Computed values

Within PBE, a Bi-for-Te substitution (site 3 of 3) in Te₅Se in #3 (1/20 substitution) is found to have a lattice constant a of 5.785 Å, a lattice constant b of 4.537 Å, a lattice constant c of 7.670 Å, a mean distance from the doped site to its 2 nearest neighbours of 3.006 Å and a change in volume per atom of 0.063 %. Within r²SCAN, a B-for-C substitution in 2H-SiC (1/24 substitution) is found to have a lattice constant a of 3.083 Å, a lattice constant c of 5.070 Å, a mean distance from the doped site to its 4 nearest neighbours of 1.932 Å and a change in volume per atom of 0.996 %. Zn₄Sn₂SiGeN₈ in #1 was studied in r²SCAN, where its lattice constant a equals 5.297 Å, its lattice constant b equals 5.604 Å, its lattice constant c equals 6.529 Å, its density equals 6.099 g/cm³, its mean distance to the nearest neighbour equals 1.894 Å and its mean distance from Sn to its 4 nearest neighbours equals 2.061 Å. Within PBEsol, KLiTe in #129 ((001) biaxial strain, ε∥ = +1.5%) is found to have a lattice constant a of 4.849 Å and a lattice constant c of 7.550 Å. Measurements on unstrained KLiTe (P4/nmm) find a = 4.839 Å (Guinier X-ray powder diffraction). Ga substituting for Li (site 2 of 2) in Li4BaNaSi2 in Pmm2 (12.5% Ga) was studied in PBE, where its lattice constant a equals 4.540 Å, its lattice constant b equals 6.268 Å, its lattice constant c equals 6.419 Å, its mean distance from the doped site to its 6 nearest neighbours equals 2.649 Å and its change in volume per atom equals -0.724 %. Within PBE, a B-for-C substitution (site 1 of 6) in TiSi₅C₆ in #156 (x_B = 5.56%) is found to have a lattice constant a of 3.137 Å, a lattice constant c of 15.62 Å, a mean distance from the doped site to its 4 nearest neighbours of 2.052 Å and a change in volume per atom of 0.827 %. CuBiOTe in P4/nmm was studied in PBE, where its lattice constant a equals 4.054 Å, its lattice constant c equals 9.719 Å, its density equals 8.654 g/cm³, its mean distance to the nearest neighbour equals 2.519 Å and its shortest distance between two atoms equals 2.370 Å. In experiments on CuBiOTe (P4/nmm), a = 4.038, c = 9.518 Å (tetragonal layered, XRD refinement). Within PBE, P substituting for Se in wurtzite ZnSe in P63mc (under +2% of biaxial strain in the (0001) plane, 1 in 18) is found to have a lattice constant a of 4.131 Å, a lattice constant c of 6.543 Å, a mean distance from the doped site to its 4 nearest neighbours of 2.350 Å and a change in volume per atom of -0.341 %. Within r²SCAN, a Hf-for-Pt substitution in a sheet of PtSe₂ (1/12 substitution) is found to have a lattice constant a of 3.692 Å, a height between the outermost atoms of 2.938 Å, a mean distance from the doped site to its 6 nearest neighbours of 2.678 Å and a change in area per atom of -0.654 %. A Zr-for-Hf substitution in ordered Hf₀.₅Ti₀.₅O₂ in #12 (1/6 substitution) was studied in PBEsol, where its lattice constant a equals 10.80 Å, its lattice constant b equals 3.910 Å, its lattice constant c equals 7.690 Å, its mean distance from the doped site to its 6 nearest neighbours equals 2.066 Å and its change in volume per atom equals 0.322 %. Within PBE, CuInSe₂ in #160 is found to have a lattice constant a of 4.157 Å, a lattice constant c of 20.40 Å, a density of 5.489 g/cm³, a mean distance to the nearest neighbour of 2.502 Å and a shortest distance between two atoms of 2.435 Å. Measurements on CuInSe2 (chalcopyrite, I-42d) find a density of 5.77 g/cm³. In substituting for Zn in ilmenite-type ZnSnO3 in R-3 (12.5% In) was studied in PBEsol, where its lattice constant a equals 5.355 Å, its lattice constant c equals 14.16 Å, its mean distance from the doped site to its 6 nearest neighbours equals 2.191 Å and its change in volume per atom equals 2.363 %. Within PBEsol, γ-MoC in #187 is found to have a lattice constant a of 2.889 Å, a lattice constant c of 2.805 Å, a density of 8.841 g/cm³, a mean distance to the nearest neighbour of 2.179 Å and a shortest distance between two atoms of 2.179 Å. Experimentally, MoC (P-6m2) has a = 2.898, c = 2.809 Å (γ, hexagonal, possibly oxygen-stabilised) and a density of 8.65 g/cm³ (γ, hexagonal). Within PBEsol, a C-for-N substitution in wurtzite BN (1/18 substitution) is found to have a lattice constant a of 2.547 Å, a lattice constant c of 4.222 Å, a mean distance from the doped site to its 4 nearest neighbours of 1.580 Å and a change in volume per atom of 0.800 %. Within PBE, ordered Al₀.₇₅In₀.₂₅ in #139 is found to have a lattice constant a of 4.155 Å, a lattice constant c of 8.930 Å, a density of 4.218 g/cm³, a mean distance to the nearest neighbour of 2.938 Å and a shortest distance between two atoms of 2.938 Å. A Mn-for-Fe substitution in rhombohedral BiFeO₃ in #161 (1/6 substitution) was studied in PBEsol, where its lattice constant a equals 5.541 Å, its lattice constant c equals 13.60 Å, its mean distance from the doped site to its 6 nearest neighbours equals 1.959 Å and its change in volume per atom equals -0.414 %. A Sb-for-Ge substitution in SiGeN₂O in #4 (1/6 substitution) was studied in PBE, where its lattice constant a equals 5.471 Å, its lattice constant b equals 5.051 Å, its lattice constant c equals 5.525 Å, its mean distance from the doped site to its 4 nearest neighbours equals 2.073 Å and its change in volume per atom equals 2.684 %. A W-for-Nb substitution in Hf₂Ta₃NbN₆ in #187 (1/4 substitution) was studied in PBEsol, where its lattice constant a equals 2.986 Å, its lattice constant c equals 16.63 Å, its mean distance from the doped site to its 6 nearest neighbours equals 2.151 Å and its change in volume per atom equals -0.258 %. ordered Sn₀.₂₅Si₀.₂₅Ge₀.₅ in #156 was studied in PBEsol, where its lattice constant a equals 4.101 Å, its lattice constant c equals 6.801 Å, its density equals 4.895 g/cm³, its mean distance to the nearest neighbour equals 2.469 Å and its shortest distance between two atoms other than H equals 2.411 Å. A Pb-for-Al substitution (site 1 of 3) in ordered Sc₀.₂₅Al₀.₇₅N in #156 (1/12 substitution) was studied in PBEsol, where its lattice constant a equals 3.237 Å, its lattice constant c equals 10.41 Å, its mean distance from the doped site to its 4 nearest neighbours equals 2.253 Å and its change in volume per atom equals 4.014 %. Within PBEsol, Sn substituting for P (site 1 of 3) in Ga4P3As in R3m (1 in 12) is found to have a lattice constant a of 3.904 Å, a lattice constant c of 38.56 Å, a mean distance from the doped site to its 4 nearest neighbours of 2.549 Å and a change in volume per atom of 2.355 %. Within PBEsol, a Sn-for-Ga substitution in Fe₃Ga in #123 (biaxial ε∥ = -0.75% on (001), doping level 1/8) is found to have a lattice constant a of 3.591 Å, a lattice constant c of 3.663 Å, a mean distance from the doped site to its 12 nearest neighbours of 2.612 Å and a change in volume per atom of 1.520 %. ordered In₀.₅Ga₀.₅Se in #31 was studied in PBEsol, where its lattice constant a equals 3.970 Å, its lattice constant b equals 4.492 Å and its lattice constant c equals 10.60 Å. Within PBE, Mg3Pr in Fm-3m (remark: not the ground state) is found to have a lattice constant a of 7.406 Å, a density of 3.496 g/cm³, a mean distance to the nearest neighbour of 3.207 Å and a mean distance from Mg to its 8 nearest neighbours of 3.207 Å. Experiment gives Mg3Pr (Fm-3m) a = 7.425 Å (BiF3 type) and a density of 3.485 g/cm³ (Fe3Al type, single crystal). Cl substituting for Se (next to 3 Sc) in ScNbS2Se2 in P3m1 (25% Cl) was studied in PBE+D3(BJ) (remark: doubtful), where its lattice constant a equals 3.428 Å, its lattice constant c equals 12.13 Å and its mean distance from the doped site to its 3 nearest neighbours equals 2.634 Å. MoWS₃Se in #156 was studied in PBE+D3(BJ), where its lattice constant a equals 3.182 Å and its lattice constant c equals 24.52 Å. Within PBEsol, Al₂CoNi in #123 is found to have a lattice constant a of 2.826 Å, a lattice constant c of 5.761 Å, a density of 6.193 g/cm³, a mean distance to the nearest neighbour of 2.457 Å and a mean distance from Al to its 14 nearest neighbours of 2.626 Å. ordered W₀.₅Mo₀.₅O₃ in #85 was studied in r²SCAN, where its lattice constant a equals 5.195 Å and its lattice constant c equals 8.049 Å. SiWN₂ in #156 was studied in PBE, where its lattice constant a equals 2.897 Å, its lattice constant c equals 5.829 Å, its density equals 9.401 g/cm³, its mean distance to the nearest neighbour equals 1.832 Å and its shortest distance between two atoms equals 1.719 Å. Within PBEsol, a Te-for-As substitution (site 1 of 3) in ordered GaAs₀.₆Sb₀.₄ in #8 (1/9 substitution) is found to have a lattice constant a of 7.285 Å, a lattice constant b of 4.195 Å, a lattice constant c of 17.05 Å, a mean distance from the doped site to its 4 nearest neighbours of 2.739 Å and a change in volume per atom of 2.036 %. Within PBE, a Ni-for-Ag substitution in B2 LuAg (1/16 substitution) is found to have a lattice constant a of 3.544 Å, a mean distance from the doped site to its 8 nearest neighbours of 2.965 Å and a change in volume per atom of -1.272 %. PtSe in #131 was studied in r²SCAN, where its lattice constant a equals 3.668 Å and its lattice constant c equals 6.434 Å.